HSE06 run on orthorhombic PbCl2 finished: mean atomic volume = 27.6 Å³ per atom [observed: volume 25.91 Å³/atom (diffraction)]